{"compound": "Mn2Fe2Ni", "space_group": "I4mm, tetragonal", "method": "MEAM (force field)", "volume [Å³/atom]": 11.9}
{"compound": "TaW3", "space_group": "Immm, orthorhombic", "method": "rev-vdW-DF2", "volume [Å³/atom]": 16.3}
{"compound": "Cs4BeAs2", "space_group": "R-3m", "method": "PET-OMat-S+D3(BJ) (machine-learned potential)", "shear modulus (Hill average) [GPa]": 6.56, "Young's modulus (Hill average) [GPa]": 16.88, "elastic constant C11 [GPa]": 22.98, "elastic constant C12 [GPa]": 10.60, "elastic constant C13 [GPa]": 5.23, "elastic constant C33 [GPa]": 30.89}
{"compound": "ScAs3Te6", "space_group": "R3m", "method": "HSE06+D3(BJ)", "energy of formation [eV/atom]": -0.36}
{"compound": "Zr2SnN", "space_group": "R-3m, rhombohedral", "method": "r²SCAN", "remark": "without LO-TO splitting", "top optical phonon [cm-1]": 512}
{"compound": "Ga4AlP4As", "space_group": "Imm2, orthorhombic", "method": "WC", "hole mass (harmonic mean over directions) [m_e]": 0.222}
{"compound": "Cu2AlGaSe2Te2", "space_group": "C2, monoclinic", "method": "r2SCAN+D4", "remark": "doubtful", "mean electronic relative permittivity": 9.153, "long-wavelength refractive index (mean over directions)": 3.025}
{"compound": "MgLi2SbS4", "space_group": "I-42m, tetragonal", "method": "DFT-LDA", "density of states within about 0.2 eV of the Fermi level [states/eV per atom]": 0.412}
{"compound": "3R-copper aluminum oxide", "system": "+1.5% equibiaxial strain in (10-10)", "method": "PET-OMat-S (machine-learned potential)", "volume [Å³/atom]": 10.4, "measured": "unstrained CuAlO2 (R-3m): volume 10.04 Å³/atom (diffraction)"}
{"compound": "Ge4C", "space_group": "R3m, rhombohedral", "system": "+1% equibiaxial strain in (0001)", "method": "r²SCAN", "lattice constant a [Å]": 3.758, "lattice constant c [Å]": 45.92, "density [g/cm³]": 5.367, "mean distance to the nearest neighbour [Å]": 2.192, "shortest distance from Ge to its first shell of neighbours [Å]": 1.987, "longest distance from Ge to its first shell of neighbours [Å]": 2.452}
{"compound": "Ti3Zn2Si", "space_group": "P4/mmm, tetragonal", "method": "r²SCAN", "density [g/cm³]": 5.643, "mean distance to the nearest neighbour [Å]": 2.704, "lattice constant a [Å]": 2.741, "lattice constant c [Å]": 11.85, "mean distance from the Si site to its 12 nearest neighbours [Å]": 2.691}
{"compound": "Zn2SiGeSe6", "space_group": "R3, rhombohedral", "system": "+1.5% uniaxial strain parallel to [0001]", "method": "HSE06+D3(BJ)", "lowest optical phonon at the zone centre (negative if imaginary) [cm⁻¹]": 48.11}
{"compound": "ScAl2N3", "space_group": "I-4m2, tetragonal", "system": "-1.5% uniaxial strain parallel to [100]", "method": "r²SCAN", "remark": "without LO-TO splitting", "top optical phonon [cm-1]": 776}
{"compound": "Zr2VFe3", "space_group": "R-3m, rhombohedral", "system": "at 4 GPa", "method": "GGA-PBEsol", "remark": "without LO-TO splitting", "top optical phonon [cm-1]": 342}
{"compound": "In3Al2P3As2", "space_group": "Imm2, orthorhombic", "system": "-1% equibiaxial strain in (001)", "method": "HSE", "lattice constant a [Å]": 4.057, "lattice constant b [Å]": 4.067, "lattice constant c [Å]": 29.39, "density [g/cm³]": 4.390, "mean distance to the nearest neighbour [Å]": 2.483, "shortest distance from P to its first shell of neighbours [Å]": 2.400}
{"compound": "GaAlPSb", "space_group": "Pmm2, orthorhombic", "method": "r²SCAN", "computed band gap [eV]": 0.56}